First-principles data

| formula | symmetry | case | functional | result | measured |
|---|---|---|---|---|---|
| ReMnIr6 | P-6m2 | - | DFT-r2SCAN | K_0 340 GPa | - |
| BaGdO3 | R-3c | interstitial He | DFT-r2SCAN | binding energy E_b of one inserted He atom -1.05 eV; volume change on inserting one He atom 5.3 Å3; change in the cell's net magnetic moment due to a single helium interstitial 0.00 μB | - |
| Zr2Ni2GaSb | I-42d | temperature: 300, doping: 20 | r2SCAN with spin-orbit coupling | conductivity effective mass at an electron concentration of 10²⁰ cm⁻³ and 300 K 0.71 m₀; maximum n-type power factor at room temperature (τ = 10 fs) 15.6 μW/(cm K²); n-type PF_max (best axis, 300 K, τ = 10 fs) 16.7 μW/(cm K²); p-type conductivity mass at room temperature and a doping level of 10²⁰ cm⁻³ 1.51 m₀; p-type PF_max (300 K, τ = 10 fs) 25.9 μW/(cm K²); maximum p-type power factor along the best axis at room temperature (τ = 10 fs) 33.6 μW/(cm K²) | - |
| ZnC4H2O4·2H2O | P21/c | - | r2SCAN+rVV10 | net magnetization 0.00 μB/atom | - |
| triclinic ordered Hf0.75Zr0.25O2 | P-1, #2 | - | DFT-HSE06 | net magnetization 0.00 μB/atom | - |
| Ca3RuO6 | P21/c | neutral O vacancy, O-rich | DFT-r2SCAN | formation enthalpy 0.85 eV | - |
| ZrFe2Si2 | Pbcm | - | DFT-r2SCAN | modulus of rigidity (G) 98 GPa; Young modulus 244 GPa | - |
| rhombohedral Hf2Ti2N3 | R-3m, #166 | - | DFT-r2SCAN | formation energy from the elements -1.69 eV/atom | - |
| cubic HfF | Fm-3m, #225 | - | DFT-r2SCAN | formation energy from the elements -1.13 eV/atom | - |
| rhombohedral Pd4In3 | R-3, #148 | - | DFT-r2SCAN | net magnetization 0.00 μB/atom | - |
| rhombohedral ordered Mg0.8Zn0.2O | R-3m, #166 | - | DFT-HSE06 | formation energy from the elements -2.52 eV/atom | - |
| Ba2ZnTeO6 | R-3m | - | DFT-HSE06 | calculated E_g (direct) 3.89 eV; calculated E_g^SOC 3.85 eV | band gap 3.52 eV (12-layer polytype, powder, UV-visible absorption) |
| tetragonal Be2PbSiP4(114) | I-4, #82 | - | DFT-r2SCAN | E_surf 0.86 J/m^2 | - |
| tetragonal ScVGe | I4/mmm, #139 | - | DFT-r2SCAN | K_0 97 GPa | - |
| orthorhombic BeB2C2 | Pmmn, #59 | - | DFT-r2SCAN | cell volume per atom 7.8 Å3/atom | - |
| D88 Zr5Si3(10-10) | - | - | DFT-PBEsol | E_surf 2.25 J/m^2 | - |